Calculated properties

Q: What does r2SCAN+SOC give for a thin (11-20)-oriented layer of HfZr (approximately 10 Å thick, with Mg on the outermost Hf sites)?
A: The WF is 3.32 eV.

Q: What does optB88-vdW give for TaMoS4 (space group Pmmn)?
A: The average DOS within approximately ±0.4 eV of the Fermi level is 0.421 states/eV per atom.

Task: estimate the PBE result for In2AlGaP3As (space group Pmm2).
Answer: cell volume per atom 24.2 A^3/atom

Q: What does MACE-MPA-0 (machine-learned potential) give for the (100) surface of MoGeSi (space group I4mm) (11.4 Å film)?
A: The E_surf is 2.09 J m-2.

Q: What does MACE-MPA-0 (machine-learned potential) give for VCo2NiSi2 (space group Pmn21)?
A: The lowest Γ-point phonon frequency excluding acoustic modes (imaginary reported as negative) is 88.59 1/cm.

Task: estimate the PBE result for fluorite-type strontium dichloride.
Answer: formation energy per atom -2.69 eV per atom
When it is measured, the formation enthalpy is -828 kJ/mol, or -2.86 eV/atom (standard enthalpy, from Born-Haber cycle data).

Q: What does PBE give for La2Pd4As3P (space group Amm2) (remark: doubtful: it includes the strain energy of another functional's geometry)?
A: The formation energy per atom is -0.91 eV per atom.

Q: What does PBEsol give for a (110)-oriented surface of B2 PdAl (space group Pm-3m) (10.8 Å thin film)?
A: The WF is 4.84 eV.

Q: What does r2SCAN+D3(BJ) give for 3R-gallium monoselenide?
A: The cell volume per atom is 24.5 A^3/atom.
As measured, GaSe (P63/mmc) has a volume of 24.24 Å³/atom (diffraction).

Q: What does PW91 give for a (110)-oriented surface of TaNbC2 (space group P4/mmm) (4.4 Å thin film) (remark: doubtful: it includes the strain energy of another functional's geometry)?
A: The E_surf is 1.71 J m-2.

Task: estimate the PET-MAD-S 1.6 (machine-learned potential) result for Hf5ZrCN5 (space group Cm).
Answer: bulk modulus B_0 223 GPa

Q: What does LDA give for a (001)-oriented surface of CrGeTe2 (space group Pnnm) (6.1 Å thin film)?
A: The E_surf is 0.71 J m-2.

Task: estimate the PBE result for HfZrN2 (space group P3m1).
Answer: average DOS within approximately ±0.4 eV of the Fermi level 0.263 states/eV per atom

Q: What does r2SCAN give for Bi_Se in a sheet of HfNbSeSTe2 (sublattice concentration 1/6)?
A: The WF is 4.69 eV.

Task: estimate the PET-MAD-S 1.6 (machine-learned potential) result for antifluorite potassium chlorostannate.
Answer: formation energy per atom -1.73 eV per atom
In experiments on it, the formation enthalpy is -1518 kJ/mol (single crystal, 298 K).

Q: What does PBE0 give for HgZnSe2 (space group R3m)?
A: The theoretical largest spacing between adjacent energy levels near the Fermi level is 1.518 eV and the theoretical energy of the lowest unoccupied state relative to the highest occupied state is 1.518 eV.

Task: estimate the revTPSS result for a (11-20)-oriented surface of In2PAs (space group P3m1) (8.4 Å thin film).
Answer: theoretical E_gap 1.47 eV

Q: What does LDA give for a (001)-oriented surface of bcc molybdenum (9.4 Å thin film)?
A: The average DOS within approximately ±0.2 eV of the Fermi level is 0.955 states/eV per atom.

Q: What does SevenNet-l3i5+D3(BJ) (machine-learned potential) give for rutile magnesium difluoride (space group P42/mnm)?
A: The cell volume per atom is 11.0 A^3/atom.
In the lab, MgF2 (P42/mnm) shows a volume of 10.87 Å³/atom (diffraction).

Q: What does PBEsol give for V_O[0] in LaAgO2 (space group P63/mmc) (32-atom host supercell, chemical potentials taken from the elemental phases) (remark: doubtful: it includes the strain energy of another functional's geometry)?
A: The energy of formation is 4.32 eV.

Task: estimate the PBEsol result for a thin (110)-oriented layer of aluminium nitride (AlN) (approximately 11 Å thick, with B on the outermost Al sites).
Answer: electron affinity (EA) 5.28 eV

Task: estimate the SevenNet-l3i5 (machine-learned potential) result for HfTaSi (space group Fmmm).
Answer: G_VRH 72.26 GPa and VRH-averaged elastic modulus E 191.2 GPa

Q: What does HSEsol give for a neutral C vacancy in tetragonal SrC2 (space group I4/mmm) (48-atom cell) (remark: doubtful)?
A: The theoretical largest spacing between adjacent energy levels near the Fermi level is 1.736 eV.

Q: What does PBEsol give for a neutral Zr vacancy in Co2ZrSi2 (space group I4/mmm) (25-atom cell, from the pure elements)?
A: The energy of formation is 4.58 eV.